Simulation summary

As measured, Co2 Fe1 Si1 (L2_1 full Heusler, Fm-3m) has an ordered moment of 2.6 μB (for Fe, 300 K, XMCD at L2). When Co2 Fe1 Si1 in P42/mmc is calculated with BEEF-vdW, the N(E) within ~0.4 eV of E_F is 0.703 states/eV per atom, the spin polarization near the Fermi level is -42.04 %, the highest spin magnetic moment among all atomic sites is 2.830 μB and the relative energy E_rel (reference: Fm-3m ordering) is 57.75 meV/atom.